chromium manganese gallium nitride CrMn₂GaN (P4/mmm) by DFT (PBE) -> average DOS within approximately ±0.2 eV of the Fermi level 0.880 states/eV per atom, spin polarisation of the electronic states near the Fermi level -11.40 %, largest local spin magnetic moment μ_spin 1.965 Bohr magnetons
gallium aluminum selenide GaAl₃Se₄ (I4̄2m) by MACE-MPA-0 (machine-learned potential) -> mean atomic volume 24 Å^3/atom
Ir-Pd compound Ir₂Pd (I4/mmm), uniaxial strain ∥ [001]: -4.5% by DFT-LDA (remark: without LO-TO splitting) -> highest-frequency Γ mode without LO–TO splitting 231 cm⁻¹
scandium gallium nitride ScGaN₂ (R3̄m) by DFT (PBE) -> calculated min. direct gap 1.261 eV
Ru-Ni-Al compound RuNi₂Al (Fm3̄m) by WC -> calculated band gap 0.0 eV
lanthanum ruthenium aluminum oxide La₂RuAlO₆ (P4/mmm) by r²SCAN+rVV10 -> average DOS within approximately ±0.2 eV of the Fermi level 0.351 states/eV per atom
niobium tungsten tin selenide NbWSn₂Se₈ (P3m1), at 6 GPa by PBE+D3(BJ) -> mean atomic volume 20 Å^3/atom
niobium oxide NbO₂ (I4₁/amd), -1.5% isotropic strain within the (001) plane by RPBE -> mean atomic volume 12 Å^3/atom; vs lab value: unstrained NbO2 (I41/a): volume 11.69 Å³/atom (diffraction)
GeSn2N4 (I-42d), at 4 GPa by DFT (PBE) (remark: without LO-TO splitting) -> highest-frequency Γ mode without LO–TO splitting 743 cm⁻¹
zinc cadmium sulfide ZnCd₃S₄ (Cm) by PET-OMAD-S (machine-learned potential) -> formation energy per atom -0.7 eV per atom
tin bromide SnBr₄ (P2₁/c), +0.75% shear, axes [010] and [001] by rev-vdW-DF2 -> m_e* 0.62 m_e
AlCu (Pm-3m) by DFT-LDA -> average DOS within approximately ±0.2 eV of the Fermi level 0.324 states/eV per atom, Fermi-surface average of v_F 9.106 10⁵ m/s